DFT results

optB88-vdW gives HfZr2VO8 (space group I-42m) (remark: doubtful: it includes the strain energy of another functional's geometry) a formation enthalpy of -3.5 eV/atom.
PBEsol predicts that monoclinic HfTiO4 (hafnium titanate) (space group C2/m) (-1.5% [010] uniaxial strain) has a volume per atom of 12 Å3/atom.
GFN1-xTB (tight binding) gives cubic Pb4TeSe3 (space group Pm-3m) (-3.6% axial strain along [111] at fixed cross-section) a strain energy of 13.29 meV atom⁻¹ and a σ_uniaxial (tensile > 0) of -4.385 GPa.
PBE gives trigonal InGaPSb (space group P3m1) (remark: without LO-TO splitting) a top zone-centre optical mode of 294 1/cm.
PET-OMat-S (machine-learned potential) predicts that tetragonal Ag6InSi (space group P4/mmm) (biaxially strained by +1.5% in the (001) plane, cell otherwise fixed) has a strain energy of 4.043 meV atom⁻¹ and an avg. in-plane stress (+ = tension) of 2.279 GPa.
PBEsol predicts that tetragonal Pr2CuO4 (praseodymium cuprate) (space group I4/mmm) (-3% axial strain along [100] at fixed cross-section) has an average nearest-neighbor distance of 2.125 Å, a shortest Pr–neighbor distance in the first coordination shell of 2.282 Å and a longest Pr bond length in the first coordination shell of 2.583 Å.
Experiment gives Co (Fm-3m) a Debye temperature of 410 K (cubic). PBE predicts that face-centered cubic cobalt has a Debye temperature from elastic wave velocities of 503.2 K.
Experiment gives As (R-3m) a volume of 21.30 Å³/atom (4 K, diffraction). LDA gives hexagonal As (arsenic) (space group P6_3/mmc) a volume per atom of 20 Å3/atom.
PBEsol predicts that orthorhombic Al3Sb2P (space group Cmc2_1) (remark: without LO-TO splitting) has a top zone-centre optical mode of 413 1/cm.
LAK predicts that tetragonal NbAg (space group P4/mmm) (+1.5% equibiaxial strain in (001)) has a density of states within about 0.2 eV of the Fermi energy of 0.933 states/eV per atom and a mean Fermi speed of 5.329 10⁵ m/s.
PBE gives monoclinic NiPdMn2Co4O8 (space group C2/m) (remark: doubtful) a net magnetization of 0.5 Bohr magnetons per atom.
LDA predicts that monoclinic Y2TaNbO8 (space group C2) has a calculated minimum vertical band gap of 3.869 eV.
PET-OMat-S (machine-learned potential) predicts that tetragonal NaLiI6O16 (space group P-4) (external pressure of 5 GPa) has a volume per atom of 14 Å3/atom.
SevenNet-0 (machine-learned potential) gives tetragonal Hg2BrI (space group I4mm) (+1% equibiaxial strain in (110)) a strain energy of 0.690 meV atom⁻¹ and an avg. in-plane stress (+ = tension) of 0.279 GPa.
PBEsol predicts that CdHgTe2 (space group P-6m2) (started as Amm2) has a mean Fermi speed of 3.493 10⁵ m/s and a ΔE relative to P-6m2 of -1.32 meV atom⁻¹.
r2SCAN predicts that tetragonal Cd2HgSeTe2 (space group I-4m2) has a frequency of the lowest Γ-point optical mode (negative values denote imaginary frequencies) of 24.12 1/cm.
HSE06@PBE predicts that Na5PH2 (space group P4/mmm) has a calculated minimum vertical band gap of 1.062 eV.
PBE+U predicts that CsKCrF6 (space group P63mc) has a net magnetization of 0.2 Bohr magnetons per atom.
Measurements on W (Im-3m) find a volume of 15.85 Å³/atom (diffraction). MACE-MPA-0 (machine-learned potential) predicts that W (tungsten) has a volume per atom of 16 Å3/atom.
HSE06@PBE gives InGa2AlO6 (space group R3) a calculated minimum vertical band gap of 4.396 eV.
LDA predicts that monoclinic PtBrCl (space group Cc) has a formation enthalpy of -0.5 eV/atom.
Measurements on unstrained C (diamond, Fd-3m) find a smallest direct gap of 7.4 eV (298 K). PBEsol0 gives diamond (carbon) (+3% [001] uniaxial strain) a calculated minimum vertical band gap of 7.403 eV.
PBE+U gives orthorhombic K2MnAlF7 (space group Imma) a volume per atom of 15 Å3/atom.
PET-MAD-S 1.6+D3(BJ) (machine-learned potential) gives 1T-hafnium diselenide (space group P-3m1) (+0.8% [11-20] uniaxial strain) (remark: without LO-TO splitting) a top zone-centre optical mode of 227 1/cm.